Computed values

compound; space group; system; functional; atomic volume [Å³/atom]; observed
MnS6F2; C2/m; no spin; LDA; 15.6; -
monoclinic FeLiI4; P2/m; -; r2SCAN+rVV10; 32.1; -
triclinic Al2ZnS2TeSe; P1; -; PBEsol+U; 23.4; -
rhombohedral TiIn2KCl6; R3; -2% uniaxial strain along [1-100]; PBEsol; 28.8; -
trigonal Al2CrV3C2; P3m1; -; PBEsol; 11.5; -
rhombohedral InB4N2P3; R3m; -; GFN1-xTB (tight binding); 11.8; -
monoclinic PtSnS2Te2; P2/m; +1.2% biaxial strain in the (001) plane; LDA; 23.9; -
tetragonal Zn2CoFeZr8; I4/mmm; -; PET-OMat-S (machine-learned potential); 19.4; -
CsCl-type RuTi; -; -0.5% uniaxial strain along [111]; SevenNet-l3i5 (machine-learned potential); 14.7; unstrained RuTi (Pm-3m): volume 14.42 Å³/atom (diffraction)
monoclinic SnAg2SbTe4; P2/m; -; PBEsol; 26.6; -
Cu2ZnSnS4; Aem2; -; r2SCAN; 20.0; Cu2ZnSnS4 (I-4): volume 20.02 Å³/atom (293 K, diffraction)
monoclinic Ag5LaSe4; C2/m; -; PBEsol; 23.3; -
YAl2GaN4; Cmmm; -; PBEsol; 10.2; -
orthorhombic IrSbTe; Pmn21; -; PBEsol; 22.8; -
rhombohedral Ga3In2P4As; R3m; -; r2SCAN; 22.9; -
trigonal Ga8Se5S3; P3m1; -1% biaxial strain in the (0001) plane; PET-MAD-S 1.6+D3(BJ) (machine-learned potential); 22.9; -
tetragonal IrBa2O4; I4/mmm; +1.6% biaxial strain in the (100) plane; r2SCAN; 15.6; -
Sr2Ag2PSb; P-6m2; at 1.5 GPa; r2SCAN; 25.3; -
rhombohedral PdCoO3; R-3; -; r2SCAN; 9.9; -
Ru4Cu3Al3; Cm; +0.8% biaxial strain in the (001) plane; PET-OMat-S (machine-learned potential); 13.3; -
tetragonal ZrMo4; I4/m; -; EAM (force field); 16.5; -
SrScNi2Ga2; P-3m1; -; r2SCAN+rVV10; 18.9; -
Te2Se; P63mc; +1.5% uniaxial strain along [0001]; r2SCAN+D3(BJ); 30.6; -
CsRbO2; C2/c; -; PBEsol; 23.6; -